Simulation summary

[PET-MAD-S 1.6 (machine-learned potential)] Fr2NaInF6 [Fm-3m] (remark: without LO-TO splitting): highest-frequency Γ mode without LO–TO splitting = 415 cm⁻¹
[HISS] vanadyl dibromide [Immm], two-dimensional crystal, 3-layer-thick film: largest single-site spin moment (m_max) = 0.901 μ_B
[HSE06] SrLaGa2 [P-1], neutral native Sr interstitial, periodic cell with 32 atoms: electronic density of states near the Fermi level (within about 0.4 eV) = 0.484 states/eV per atom
[HSE06] ordered Ga0.125Al0.875P0.5As0.5 [P1]: theoretical maximum gap around the Fermi energy = 2.091 eV, theoretical HOMO-LUMO energy gap ΔEHL = 2.091 eV
[PBEsol] Mg3Pt12Ge [P4/mmm], neutral C at an interstitial site, periodic cell with 32 atoms: largest displacement magnitude among host-lattice atoms = 0.505 angstrom
[r2SCAN+SOC] RuIrCuAl [P4mm], Pd substituting for Cu, 1 in 8: substitution energy = -0.36 eV
[HSE06] Li2SOH2 [Pmn21]: crystallographic density Dx = 1.600 g/cc, mean nearest-neighbour distance = 1.433 angstrom, a = 5.507 angstrom, unit-cell parameter b = 4.703 angstrom, lattice constant c = 5.125 angstrom, nearest-neighbor distance averaged over O atoms = 0.968 angstrom
[vdW-DF-C09] LiLuC2O6 [R-3], Hg-on-Li substitution, 1 out of 4 (remark: doubtful: it includes the strain energy of another functional's geometry): substitution energy = 5.99 eV
[OFR2] Tl2ReBr6 [C2/m], Se-on-Br substitution (site 1 of 2), 1 out of 24 (remark: not the ground state): total spin moment per cell = 11 μ_B, largest single-site spin moment (m_max) = 2.326 μ_B
[LDA] Ag3Sn [Imm2]: theoretical band gap = 0.00 eV; vs experimental value: Ag3Sn (Pmmn): band gap = 0 eV (a metal, no gap)
[PET-MAD-S 1.6 (machine-learned potential)] K2HZnSbS4 [P-1], Ba-on-K substitution (9-fold site), 1 out of 8: substitution energy = -1.74 eV
[HSE06] caesium iodate(110) slab [Pmn2_1], 15.0 Å thick film: theoretical minimum direct band gap = 4.696 eV; vs experimental value: bulk CsIO3 (R3m): band gap = 4.2 eV (powder)